Computed values

hexagonal BaGa12O19 (No. 186) / HSE06 / calculated min. direct gap 4.11 eV / calculated band gap including spin-orbit coupling 4.08 eV
monoclinic NaYO2 (No. 15) / r²SCAN / mass per unit volume 4.40 g/cm³ / E_compound − E_competing phases -124 meV atom⁻¹ / E_coh 5.77 eV atom⁻¹
B1 LuN / HSE06 / calculated min. direct gap 1.58 eV / calculated band gap including spin-orbit coupling 0.79 eV; vs observed: smallest direct gap = 1.55 eV (optical absorption edge), band gap = 1.6 eV (rock-salt)
rhombohedral Li2CuGe2 (No. 166), (01-15) facet / r²SCAN / work function 3.76 eV
trigonal K8Li8Pb7VF48 (No. 149) / PBE0 / mean atomic volume 16.5 Å³ per atom
cubic Ru3Ge7 (No. 229) / r²SCAN / net magnetic moment μ 0.00 μB per atom
vaterite-type GdBO3 (No. 15) / r²SCAN / mean atomic volume 11.3 Å³ per atom; vs observed: volume = 11.34 Å³/atom (293 K, diffraction)
cubic Mg6GeO8 (No. 225) / r²SCAN / enthalpy of formation -2.77 eV atom⁻¹
monoclinic ordered GeTe0.2Se0.8 (No. 8) / r2SCAN+rVV10 / mean atomic volume 23.9 Å³ per atom
orthorhombic RbCdAuS2 (No. 54), (100) facet / r²SCAN (remark: may be polar) / γ_surf 0.78 J m⁻²
monoclinic MgWO4 (No. 12) / r²SCAN / net magnetic moment μ 0.00 μB per atom
orthorhombic Hf3ZnO (No. 63), (150) facet / r2SCAN+rVV10 / γ_surf 2.10 J m⁻²